First-principles data

Formula & Space group & Case & Theory & Remark & Result & expt. \\
\hline
Li$_6$AgZn & R$\bar{3}$m, no. 166 & neutral native Li interstitial (Li$_{\mathrm{i}}$), 32-atom cell & DFT (PBEsol) & - & density of states within about 0.4 eV of the Fermi level 0.400 states/eV per atom & - \\
CsCl-type FeAl & - & Sn-on-Al substitution (SnAl), 1 in 16 & LDA (VWN) & - & density of states within about 0.4 eV of the Fermi level 1.101 states/eV per atom; spin polarisation near the Fermi level -53.36 %; net spin moment of the cell 9.638 μB; largest spin moment on one atom 0.791 μB & - \\
Ru$_4$CuAg$_3$ & R$\bar{3}$m, no. 166 & - & DFT (PBEsol) & - & density of states within about 0.4 eV of the Fermi level 1.215 states/eV per atom; energy of mixing from RuCu and RuAg in the R-3m structure 20.05 meV/atom & - \\
TiMo$_6$ & P$\bar{1}$, no. 2 & neutral Mo vacancy (VMo) (next to 8 Mo), 28-atom cell & r2SCAN meta-GGA & - & density of states within about 0.4 eV of the Fermi level 0.728 states/eV per atom & - \\
Mg$_3$Cd$_4$ & C2/m, no. 12 & - & DFT (PBE) & - & density of states within about 0.4 eV of the Fermi level 0.351 states/eV per atom & - \\
LaB$_2$C$_2$ & P4/mbm, no. 127 & P-on-C substitution (PC), 25% P & r2SCAN meta-GGA & - & density of states within about 0.4 eV of the Fermi level 0.199 states/eV per atom & - \\
Hf$_2$ZrNbN$_4$ & Cmmm, no. 65 & - & rev-vdW-DF2 & - & density of states within about 0.4 eV of the Fermi level 0.350 states/eV per atom & - \\
Fe3Co4Ni & Amm2 & - & DFT (PBE) & - & density of states within about 0.4 eV of the Fermi level 1.080 states/eV per atom; spin polarisation near the Fermi level -46.41 %; largest spin moment on one atom 2.544 μB & - \\
GeSiCSn & Pm, no. 6 & B-on-C substitution (BC) (next to 3 Si and 1 Sn), 16.7% B & DFT (PBE) & - & density of states within about 0.4 eV of the Fermi level 0.094 states/eV per atom & - \\
Ge$_3$Sn & P3m1, no. 156 & Ga-on-Sn substitution (GaSn), 25% Ga & optB88-vdW & - & density of states within about 0.4 eV of the Fermi level 0.157 states/eV per atom & - \\
Sn$_2$ReWS$_8$ & - & two-dimensional crystal & rev-vdW-DF2 & - & density of states within about 0.4 eV of the Fermi level 0.306 states/eV per atom & - \\
MgY$_2$ & R32, no. 155 & - & DFT (PBEsol) & - & density of states within about 0.4 eV of the Fermi level 1.295 states/eV per atom & - \\
Re$_2$N & P6$_3$/mmc, no. 194 & neutral native N interstitial (N$_{\mathrm{i}}$), 24-atom cell & DFT (PBE) & - & density of states within about 0.4 eV of the Fermi level 0.384 states/eV per atom & - \\
ZrNbN2 & P-6m2 & - & DFT (PBE) & - & density of states within about 0.4 eV of the Fermi level 0.390 states/eV per atom & - \\
Ca$_2$MnFeSi$_2$ & P$\bar{4}$m2, no. 115 & - & DFT (PBEsol) & - & density of states within about 0.4 eV of the Fermi level 0.702 states/eV per atom; spin polarisation near the Fermi level -21.27 %; largest spin moment on one atom 2.067 μB & - \\
Ga$_2$PN & C2/m, no. 12 & - & MS2 & - & density of states within about 0.4 eV of the Fermi level 0.054 states/eV per atom & - \\
TiCo$_2$Al & P4/mmm, no. 123 & - & LAK & doubtful & density of states within about 0.4 eV of the Fermi level 0.286 states/eV per atom; spin polarisation near the Fermi level 81.85 %; largest spin moment on one atom 1.031 μB & TiCo2Al (Fm-3m): ordered moment = 0.35 μB (for Co) \\
hexagonal WVS4 & P-6m2 & - & vdW-DF-C09 & - & density of states within about 0.4 eV of the Fermi level 0.334 states/eV per atom; spin polarisation near the Fermi level -13.77 %; largest spin moment on one atom 0.551 μB & - \\
HfTi$_2$N$_3$ & P$\bar{3}$m1, no. 164 & - & WC & doubtful: the k-mesh, or the interpolation on it, may be too coarse & density of states within about 0.4 eV of the Fermi level 0.378 states/eV per atom & - \\
MoPAs & Cm, no. 8 & - & DFT (PBEsol) & - & density of states within about 0.4 eV of the Fermi level 0.328 states/eV per atom & - \\
In$_2$GaTe$_3$ & P$\bar{3}$m1, no. 164 & I-on-Te substitution (ITe) (next to 6 In), 1 in 12 & DFT (PBEsol) & - & density of states within about 0.4 eV of the Fermi level 0.431 states/eV per atom & - \\
PtCu$_5$ & Cmmm, no. 65 & neutral Pt vacancy (VPt), 36-atom cell & DFT (PBEsol) & - & density of states within about 0.4 eV of the Fermi level 0.340 states/eV per atom & - \\
La & I4/mmm & Y substituting for La, 1 in 36 & DFT (PBEsol) & - & density of states within about 0.4 eV of the Fermi level 1.613 states/eV per atom & - \\
rutile CrO$_2$ & P4$_2$/mnm, no. 136 & neutral native O interstitial (O$_{\mathrm{i}}$), 24-atom cell & DFT (PBE) & - & density of states within about 0.4 eV of the Fermi level 0.301 states/eV per atom; spin polarisation near the Fermi level 99.87 %; net spin moment of the cell 16 μB; largest spin moment on one atom 2.427 μB & - \\
PdNiGe$_2$ & Pmn2$_1$, no. 31 & neutral Ni vacancy (VNi), 32-atom cell & DFT (PBE) & - & density of states within about 0.4 eV of the Fermi level 0.316 states/eV per atom & - \\
Fe$_4$SnSi$_3$ & R3, no. 146 & - & PBE+rVV10L & - & density of states within about 0.4 eV of the Fermi level 0.817 states/eV per atom; spin polarisation near the Fermi level -52.74 %; largest spin moment on one atom 1.517 μB & - \\
rock salt YP & - & - & SCAN & - & density of states within about 0.4 eV of the Fermi level 0.086 states/eV per atom & - \\
L12 Fe$_3$Pt & - & Cu-on-Pt substitution (CuPt), 1 in 8 & DFT (PBEsol) & - & density of states within about 0.4 eV of the Fermi level 1.092 states/eV per atom; spin polarisation near the Fermi level -40.14 %; net spin moment of the cell 65.23 μB; largest spin moment on one atom 2.651 μB & - \\
NbRu2Al & Fm-3m & Zn substituting for Al, 1 in 8 & optB88-vdW & - & density of states within about 0.4 eV of the Fermi level 0.266 states/eV per atom & - \\
HfZr4Se10 & R-3m & neutral Se vacancy (site 5 of 5), 45-atom cell & DFT (PBE) & - & density of states within about 0.4 eV of the Fermi level 0.358 states/eV per atom & - \\
Pd$_2$GeSi & Pm, no. 6 & - & DFT (PBEsol) & - & density of states within about 0.4 eV of the Fermi level 0.278 states/eV per atom & - \\
Ge$_2$SiC & P$\bar{4}$m2, no. 115 & neutral C on the Si site (CSi), 32-atom cell & r2SCAN meta-GGA & - & density of states within about 0.4 eV of the Fermi level 0.051 states/eV per atom & - \\